Simulation summary

Calculations on hcp Al (P63/mmc) with rev-vdW-DF2 (remark: without LO-TO splitting) yield a highest Γ-point phonon frequency of 278 cm^-1.
With DFT (PBE), we obtain for Al2GaNAs2 (P3m1, #156) (remark: without LO-TO splitting) a highest Γ-point phonon frequency of 542 cm^-1.
With DFT (PBEsol), we obtain for Co2Ir (P-3m1, #164) (remark: not the ground state; without LO-TO splitting) a highest Γ-point phonon frequency of 298 cm^-1.
With GFN1-xTB (tight binding), we obtain for CuPt-ordered In0.5Ga0.5P (R3m, #160) (under biaxial strain of +1% in the (0001) plane) (remark: without LO-TO splitting) a highest Γ-point phonon frequency of 338 cm^-1. Experiment gives unstrained In0.5Ga0.5P (alloy, F-43m) a highest zone-centre phonon of 372 cm⁻¹ (infrared transmission).